Within DFT-PBEsol, ScVO4 (P2/c) is found to have a volume of 10 Å³ per atom. Experiment gives ScVO4 (I41/amd) a volume of 11.79 Å³/atom (296 K, diffraction). Within DFT-PBEsol, MgGa₂ (P6/mmm, no. 191) is found to have a volume of 18 Å³ per atom. Measurements on MgGa2 (P63/mmc) find a volume of 19.01 Å³/atom (diffraction).